First-principles data

| crystal | space group | system | method | remark | result | observed |
|---|---|---|---|---|---|---|
| KYAg₁₀ | P6/mmm, #191 | +1.6% uniaxial strain along [1-100] | PET-OMAD-S (machine-learned potential) | - | ΔE vs. the undeformed cell 1.264 meV atom⁻¹; tension-positive uniaxial stress 1.252 GPa | - |
| Ga₅AlSbAs₅ | Pm, #6 | - | PET-OMat-S (machine-learned potential) | - | Voigt–Reuss–Hill shear modulus 35.83 GPa; Young's modulus E in the Hill approximation 88.72 GPa; ν_H 0.238; empirical-model Hv 5.410 GPa; longitudinal wave velocity of the polycrystalline aggregate 4.633 km s⁻¹; polycrystalline shear wave velocity 2.716 km s⁻¹ | - |
| PbCuTe2 | P4/mmm | - | DFT (r2SCAN) | doubtful | ⟨v_F⟩ 5.240 10⁵ m/s | - |
| SnZnO₂ | P6̄m2, #187 | on the lattice of CuZnO2 | DFT (PBE) | - | mean distance to the closest neighbouring atom 2.027 Å; mean distance between the tin site and the 5 closest atoms 2.078 Å | - |
| AgCu2Al | Imm2 | -0.8% uniaxial strain along [001] | DFT (PBEsol) | doubtful | ΔE vs. the undeformed cell 0.337 meV atom⁻¹ | - |
| TaVH | Cm, #8 | -2% biaxial strain in the (001) plane | DFT (PBEsol) | - | average volume per atom 10.9 Å³ per atom | - |
| TlTe | I4/mcm | - | LDA (VWN) | doubtful | density of electronic states g(E) within roughly 0.4 eV on either side of the Fermi level 0.257 states/eV per atom | - |
| ScNbO₄ | Cmmm, #65 | -1.5% uniaxial strain along [010] | DFT (LDA) | - | computed direct band gap 2.110 eV | unstrained ScNbO4 (monoclinic wolframite-type, P2/c): band gap = 4.8 eV (powder, UV-vis diffuse reflectance) |
| A-type Lu2O3 | P-3m1 | - | DFT (PBEsol) | doubtful | mean distance to the closest neighbouring atom 2.210 Å; lattice constant c 5.712 Å; mean distance between the lutetium site and the 7 closest atoms 2.310 Å | - |
| Mg₂SSe | R3m, #160 | - | DFT (PBE) | - | average volume per atom 24.9 Å³ per atom | - |
| TaV3O8 | Cmmm | - | DFT (PBE) | doubtful: the average over energy may be far from the value at the Fermi level itself, and can even change the other way | density of electronic states g(E) within roughly 0.4 eV on either side of the Fermi level 0.408 states/eV per atom; spin polarisation in the vicinity of the Fermi level 96.77 % | - |
| Hf2Se3S | - | sheet, -1.6% uniaxial strain along a shortest lattice vector | DFT (PBE) | - | valence band maximum below the vacuum level 5.54 eV | - |
| Pt₂CoIrSi₄ | Pm, #6 | - | PET-OMat-S (machine-learned potential) | - | lowest ω_opt(Γ) (< 0 if imaginary) 72.85 cm^-1 | - |
| CdCu₃SnSiO₈ | R3m, #160 | -3% biaxial strain in the (0001) plane | DFT (PBEsol) | doubtful: the gap is so narrow that the bands may be inverted | average electron effective mass 1.84 m₀ | - |
| Hf2ZrTiO8 | R3m | - | SevenNet-0 (machine-learned potential) | - | ΔE_f -3.29 eV/atom | - |
| beta-BiNbO₄ | - | - | DFT (PBEsol) | - | lowest ω_opt(Γ) (< 0 if imaginary) 48.17 cm^-1; mean clamped-ion dielectric constant 6.597; directionally averaged long-wavelength refractive index 2.568 | - |
| GeSiO₄ | C2, #5 | - | HSE06@PBE | - | computed bandgap energy 6.28 eV | - |
| CoPd2Si6 | Immm | at 2.5 GPa | DFT (r2SCAN) | - | density of electronic states g(E) within roughly 0.2 eV on either side of the Fermi level 0.159 states/eV per atom | - |
| InAlPAs | Pm, #6 | - | DFT (r2SCAN) | doubtful | average electron effective mass 0.13 m₀ | - |
| PbZrO₃ | Amm2, #38 | +0.5% biaxial strain in the (010) plane | DFT (LDA) | - | ΔE vs. the undeformed cell 0.500 meV atom⁻¹; mean in-plane stress (negative in compression) 1.129 GPa | - |
| AgSbTeSe | R3m | on the lattice of AuSbTeSe | RPBE | - | computed bandgap energy 0.00 eV | - |
| ZrGeO₄ | P4̄m2, #115 | - | DFT (PBEsol) | - | average electron effective mass 0.25 m₀ | - |
| Pt₃Se₄S₂ | - | two-dimensional (2D) nanosheet | HSE06@PBE | - | valence band maximum below the vacuum level 6.37 eV | - |
| Mg₃Cu₂P₂S | P4/mmm, #123 | - | AM05 | - | computed bandgap energy 0.00 eV | - |